Cs2SH2Br4 [I4/mmm, #139]; HSE06; calculated smallest valence-to-conduction band gap at the same k-point 1.505 eV
Li2YScTe4 [P-1]; BLYP (remark: doubtful: it includes the strain energy of another functional's geometry); relative energy vs. P2/m ordering 55.81 meV/atom
6H-silicon carbide; PET-OMAD-S (machine-learned potential); mean atomic volume 10.3 Å^3/atom [observed: volume = 10.36 Å³/atom (6-layer polytype, diffraction)]
Hf3PtSe8 [P1, #1], -2% (001) biaxial strain; TM; calculated smallest valence-to-conduction band gap at the same k-point 0.516 eV
Cd3SbBr3 [Pm-3m], -3.6% biaxial strain in the (111) plane; r2SCAN; reflectivity at 589 nm 25.43 %; refractive index at 589 nm 2.810; extinction coefficient at 589 nm 0.747; refractive index at 193 nm 1.481; extinction coefficient at 193 nm 1.232
copper (Cu) [Fm-3m, #225], under uniaxial strain of +3% in the [001] direction; HSE06; calculated Eg 0.00 eV [observed: unstrained Cu (Fm-3m): band gap = 0 eV (a metal, no gap)]
gadolinium oxyfluoride (GdOF) [Cmme, #67]; PBEsol; mass per unit volume 8.862 g/cm³; average nearest-neighbor distance ⟨dNN⟩ 2.303 Å; lattice parameter a 4.850 Å; b 4.854 Å; lattice parameter c 6.121 Å; Gd-site bond length averaged over the 9 nearest neighbours 2.415 Å [observed: GdOF (phase not stated): density = 7.67 g/cm³]
BaRuF6 [R-3m, #166]; r2SCAN; mean atomic volume 14.5 Å^3/atom
HfZr3Co4Pd4In4 [P-43m], on the lattice of HfZr3Co4Ni4In4; mBEEF; DOS near EF (about ±0.4 eV) 0.307 states/eV per atom; spin polarization around the Fermi energy 35.87 %; largest local spin magnetic moment μ_spin 1.659 μ_B
TiSi3O8 [P2/m, #10]; LDA; calculated smallest valence-to-conduction band gap at the same k-point 1.080 eV
AuSbO2 [R-3m, #166]; PBEsol; elastic tensor component C44 5.64 GPa; ν (Hill average) 0.435; longitudinal sound velocity vl (polycrystalline) 3.880 km/s; speed of sound (shear waves, polycrystal) 1.319 km/s; elastic Debye temperature θD 173.6 K
BaNiIrSi2 [I-4m2]; PBEsol; mean atomic volume 19.3 Å^3/atom
Pb3SeTe2 [P-3m1]; PBEsol; mean atomic volume 31.7 Å^3/atom
Ba3Sr3Pb2SbGe3 [C2, #5]; PBEsol; lowest q = 0 optical phonon frequency ν_opt (minus sign if imaginary) 44.22 1/cm
HfTiZr2O2 [P1]; HSE06; DOS near EF (about ±0.4 eV) 0.251 states/eV per atom
Ba2AuCuAs2 [P-6m2, #187]; r2SCAN+D3(BJ) (remark: doubtful: it includes the strain energy of another functional's geometry); formation energy per atom -0.96 eV per atom
AlTaN2O [P4mm, #99], at a pressure of 10 GPa; HSE12s+SOC; calculated smallest valence-to-conduction band gap at the same k-point 2.334 eV; reciprocal of the direction-averaged inverse hole effective mass 0.613 m₀; Hill-averaged shear modulus GH 57.34 GPa; Hill Young's modulus EH 149.8 GPa; elastic tensor component C11 323.5 GPa; elastic tensor component C12 117.8 GPa
K2ZrTaN6 [Fm-3m]; r2SCAN; DOS near EF (about ±0.2 eV) 1.190 states/eV per atom; elastic tensor component C11 301.9 GPa; elastic tensor component C12 44.72 GPa; elastic tensor component C44 -14.47 GPa
CrPt2 [Immm, #71]; PBEsol (remark: not the ground state; doubtful; without LO-TO splitting); maximum zone-center phonon frequency (no LO-TO splitting) 208 1/cm
ordered CuGa0.5Al0.5S2 [I-4, #82], under uniaxial strain of +1.5% in the [110] direction; SevenNet-0+D3(BJ) (machine-learned potential); energy relative to the unstrained structure 1.010 meV/atom; uniaxial stress (tension positive) 1.155 GPa
Zr4SnSe10 [C2/m]; HSE06+D3(BJ); calculated smallest valence-to-conduction band gap at the same k-point 1.306 eV
ZnAl4As4S [R3m, #160]; HSE06; calculated smallest valence-to-conduction band gap at the same k-point 2.284 eV; Hill-averaged shear modulus GH 42.06 GPa; Hill Young's modulus EH 106.1 GPa; elastic tensor component C11 137.9 GPa; elastic tensor component C12 45.86 GPa; elastic tensor component C13 37.70 GPa
Xe [Fm-3m]; HSE06+D3; calculated smallest valence-to-conduction band gap at the same k-point 7.383 eV; reciprocal of the direction-averaged inverse hole effective mass 2.036 m₀ [observed: Xe (solid, Fm-3m): band gap = 9.33 eV]
carbon disulfide (CS2) [Pa-3, #205]; HISS; calculated Eg 4.43 eV
calcium molybdate (CaMoO4) [P4/nbm, #125]; B3PW91; calculated Eg 4.84 eV [observed: CaMoO4 (I41/a): band gap = 3.87 eV (powder, optical band gap)]
HfPt2S3Se3 [P3m1]; PET-MAD-S 1.6+D3(BJ) (machine-learned potential); lowest q = 0 optical phonon frequency ν_opt (minus sign if imaginary) 24.16 1/cm
La2InSi2 [C2/m, #12], lattice fixed to that of La2CdSi2; vdW-DF-cx; DOS near EF (about ±0.2 eV) 0.474 states/eV per atom
Ca2HgO3 [P-3m1]; RPA@r2SCAN (remark: doubtful: it includes the strain energy of another functional's geometry); formation energy per atom -2.26 eV per atom
MnPtNi4 [C2/m, #12]; PBEsol; total magnetic moment per atom 0.95 μ_B/atom
ZrRuMnAl [F-43m, #216], under uniaxial strain of -0.8% in the [001] direction; LDA; calculated Eg 0.00 eV
ordered K2Na0.25Li0.75Sb [Imm2, #44]; PET-MAD-S 1.6 (machine-learned potential) (remark: without LO-TO splitting); maximum zone-center phonon frequency (no LO-TO splitting) 254 1/cm
SiPd2 [I4/mmm, #139], +3.38% shear deformation between [100] and [001]; SCAN; DOS near EF (about ±0.2 eV) 0.334 states/eV per atom